- WMo2Si6 (C222), +2% uniaxial strain along [100]: PET-MAD-S 1.6 (machine-learned potential) ΔE vs. the undeformed cell 5.511 meV atom⁻¹, uniaxial tensile stress (negative in compression) 6.470 GPa
- Ga₂BP₃ (#44), ε_biax = -1.5% in the (001) plane: PBEsol atomic volume 16.5 A^3/atom
- Sn3PbO4, sheet, -0.8% uniaxial strain in its plane, at right angles to a shortest lattice vector: PBE (remark: doubtful) EA 2.60 eV
- Co (cobalt metal) (#225): SevenNet-0 (machine-learned potential) atomic volume 10.9 A^3/atom; vs experiment: volume 11.13 Å³/atom (diffraction)
- HfZrNbN₃ (#156): PET-OMat-S (machine-learned potential) bulk modulus B 255 GPa
- WTiCSi (#160): PBE electronic density of states near the Fermi level (within about 0.2 eV) 0.744 states/eV per atom, average band velocity magnitude at EF 3.817 10⁵ m/s
- Si2GeSn (P-4m2), +1% biaxial strain in the (110) plane, other dimensions held: r2SCAN lowest Γ-point phonon frequency excluding acoustic modes (imaginary reported as negative) 86.43 cm-1
- C15 LaNi2 (Fd-3m), -3% biaxial strain in the (001) plane: PET-OMAD-S (machine-learned potential) (remark: without LO-TO splitting) maximum zone-center phonon frequency (no LO-TO splitting) 253 cm-1
- InGa₄AlAs₆ (#156): r2SCAN calculated minimum direct energy gap 0.538 eV
- ordered HfSnTe₀.₅S₁.₅Se₂, two-dimensional structure, under an in-plane biaxial strain of +2%: PBE EA 5.63 eV
- InSbNAs (#156): PBE bulk modulus B 63 GPa
- ordered W₀.₅Mo₀.₅O₃, two-dimensional structure: PBEsol (remark: doubtful) EA 6.93 eV
- MgIn2S4 (Fd-3m): PBE atomic volume 23.0 A^3/atom; vs experiment: volume 21.80 Å³/atom (diffraction)
- InGaS₃ (#161), ε_biax = +0.8% in the (0001) plane: PET-OMAD-S (machine-learned potential) ΔE vs. the undeformed cell 1.346 meV atom⁻¹, half-trace of the in-plane stress tensor (compression negative) 1.332 GPa
- TiGeC₂ (#186), ε_biax = +0.8% in the (0001) plane: PBE0 calculated minimum direct energy gap 2.956 eV
- Ti3Zn (Pm-3m), on the lattice of Ti3Ag: r2SCAN Fermi-level density of states 1.147 states/eV per atom, average band velocity magnitude at EF 1.878 10⁵ m/s
- potarite (PdHg) (#123), ε_biax = +1.5% in the (001) plane: PBE atomic volume 18.3 A^3/atom; vs experiment: unstrained PdHg (P4/mmm): volume 16.95 Å³/atom (diffraction)
- ordered Ge₀.₅Si₀.₅O₂ (#65), [100] axis strained uniaxially by +3%: PBEsol electron effective mass 0.32 mₑ
- 6H-carborundum, initial space group P63mc: PBEsol calculated minimum direct energy gap 3.040 eV; vs experiment: SiC (3C, F-43m): smallest direct gap 6.0 eV (298 K)
- ordered PbZr₀.₅Ti₀.₅O₃ (#99): RPBE E_f -2.42 eV/atom
- YPb₂TaO₆ (#38), uniaxially strained by +4.5% along [010], zero transverse strain: PBE electron effective mass 0.48 mₑ
- BaPbZr₂O₆ (#123): r2SCAN density 7.069 g/cc, mean NN distance 2.259 angstrom, lattice constant a 4.183 angstrom, lattice parameter c 8.361 angstrom, mean Zr-site bond distance (CN = 6) 2.091 angstrom
- NbSSe (#187), [11̄00] axis strained uniaxially by +1%: PBE+D3(BJ) atomic volume 20.0 A^3/atom
- ordered GeS₀.₂₅Se₀.₅Te₀.₂₅ (#25): PBE electronic density of states near the Fermi level (within about 0.2 eV) 0.015 states/eV per atom
- TaOS (Pmn21), at 3 GPa: PBEsol calculated bandgap energy 0.00 eV
- LiGaSTe (#39): PET-OMat-S (machine-learned potential) G_Hill 17.10 GPa, Hill Young's modulus EH 42.95 GPa
- TlBiS₂ (thallium bismuth disulfide) (#166), [112̄0] axis strained uniaxially by -2.4%: PET-OMat-S (machine-learned potential) ΔE vs. the undeformed cell 2.532 meV atom⁻¹, uniaxial tensile stress (negative in compression) -1.211 GPa
- ordered GeS₀.₄Se₀.₆ (#166): PET-OMat-S (machine-learned potential) bulk modulus B 56 GPa
- rhombohedral boron nitride: LDA bulk modulus B 143 GPa; vs experiment: bulk modulus 33.4 GPa (rhombohedral, energy-dispersive XRD)
- Hf₂N (dihafnium nitride) (#136), at p = 4 GPa: r2SCAN volumetric strain -1.834 %
- ordered Sr₀.₅Ca₀.₅ZrO₃ (#121): r2SCAN atomic volume 13.6 A^3/atom
- ordered MgIn₀.₅Ga₁.₅O₄ (#166): mBJ electron effective mass 0.38 mₑ